Simulation summary

B2NP [P3m1, No. 156] was studied in GGA-PBEsol, where its cell length a equals 2.876 Å, its lattice parameter c equals 4.853 Å, its ρ_calc equals 3.181 g/cm^3, its average distance from each atom to its closest neighbor equals 1.689 Å, its shortest bond length from P to its first coordination sphere equals 1.844 Å and its longest P–X distance (X = first-shell neighbor) equals 1.974 Å.
Within GFN1-xTB (tight binding), AlGa3P3As [Cm, No. 8] (+3% biaxial strain in the (001) plane) is found to have an average volume per atom of 23.2 Å^3/atom.
Within GGA-PBE, Ti2MnCdO6 [R3, No. 146] (+0.75% biaxial strain in the (0001) plane) is found to have a lattice strain perpendicular to the (0001) planes of -0.675 %.
InB4P5 [Cm] was studied in GGA-PBE, where its ρ_calc equals 3.725 g/cm^3, its average distance from each atom to its closest neighbor equals 2.033 Å, its cell length a equals 11.25 Å, its b-axis lattice constant equals 3.351 Å, its lattice parameter c equals 8.403 Å and its lattice angle β of the conventional cell equals 118.3 deg.
AlGaIn2Se6 [R3, No. 146] was studied in GGA-PBE (remark: doubtful: it includes the strain energy of another functional's geometry), where its E_form equals -0.56 eV/atom.
ZnHgS2 [P-6m2, No. 187] was studied in MACE-MPA-0 (machine-learned potential) (remark: without LO-TO splitting), where its highest optical phonon frequency at Γ equals 258 1/cm.
SnCuPd2 [P3m1, No. 156] was studied in PET-OMat-S (machine-learned potential), where its lowest zone-center optical phonon frequency (negative if imaginary) equals 65.22 1/cm.
B1 rubidium chloride (+1.5% biaxial strain in the (001) plane) was studied in r²SCAN, where its theoretical minimum direct band gap equals 5.556 eV. In the lab, unstrained RbCl (rocksalt, Fm-3m) shows a band gap of 8.2 eV (80 K, direct, Γ15(3/2)-Γ1 interband threshold, optical absorption).
Mo [P63/mmc] was studied in r²SCAN (remark: doubtful), where its average band velocity magnitude at E_F equals 5.456 10⁵ m/s.
lanthanum scandate (LaScO3) [R-3c, No. 167] was studied in LDA, where its theoretical minimum direct band gap equals 3.975 eV. Measurements on LaScO3 (Pnma) find a band gap of 6.0 eV (onset of optical conductivity).
Cd2SSe [P3m1, No. 156] was studied in HSE06@PBE, where its theoretical E_g equals 1.48 eV.
NaK4Cl5 [C2/m, No. 12] (+1% biaxial strain in the (001) plane) was studied in GGA-PBE, where its m_h* (harmonic average over directions) equals 1.914 mₑ, its strain energy per atom equals 0.100 meV per atom and its average in-plane stress (tensile positive) equals 0.334 GPa.
Zn2SSe [P-4m2] was studied in HSE06@PBE, where its theoretical minimum direct band gap equals 2.731 eV.
Within GGA-PBE, Ta2AlLaO8 [C2, No. 5] (+2% biaxial strain in the (100) plane, other dimensions held) (remark: doubtful) is found to have a m_h* (harmonic average over directions) of 3.000 mₑ.
Within MACE-MPA-0 (machine-learned potential), Y2SSe2 [P-6m2] is found to have an average volume per atom of 30.4 Å^3/atom.
Within r²SCAN, SnPdAg2 [Pm, No. 6] (-0.5% biaxial strain in the (100) plane) is found to have a density of electronic states g(E) within roughly 0.2 eV on either side of the Fermi level of 0.344 states/eV per atom, a strain energy per atom of 0.357 meV per atom and an average in-plane stress (tensile positive) of -0.736 GPa.